Simulation summary

rock salt TiC, +1.5% biaxial (001) strain at constant perpendicular cell length by PET-OMat-S (machine-learned potential) → energy relative to the unstrained cell 7.986 meV/atom, mean in-plane stress, positive in tension 8.025 GPa
Sn6SSe3Te2 in C2/m, +2.4% biaxial strain in the (001) plane by PET-OMat-S (machine-learned potential) → volume 29.6 Å³/atom
ZrB2 in P6/mmm, on the lattice of AlB2 by revPBE (remark: without LO-TO splitting) → top optical phonon 953 cm-1
PbS, nanosheet by HSE06@PBE → electron affinity 2.60 eV
2H-CuGaO₂, +2% isotropic strain within the (0001) plane by DFT (PBE) → volume 11.8 Å³/atom; vs expt.: unstrained CuGaO2 (R-3m): volume = 11.32 Å³/atom (diffraction)
CsLiCrO₄ in No. 216, +3% biaxial (111) strain at constant perpendicular cell length by DFT (PBE) → mean distance to the nearest neighbour 1.957 Å, shortest distance from O to its first shell of neighbours 1.653 Å, longest distance from O to its first shell of neighbours 1.661 Å
BaZrPCl in No. 160 by DFT (PBEsol) → density 5.016 g/cm³, mean distance to the nearest neighbour 2.751 Å, lattice constant a 3.951 Å, lattice constant c 21.67 Å, mean distance from the Zr site to its 6 nearest neighbours 2.712 Å
CaH2O2, sheet by r2SCAN meta-GGA → electron affinity 0.75 eV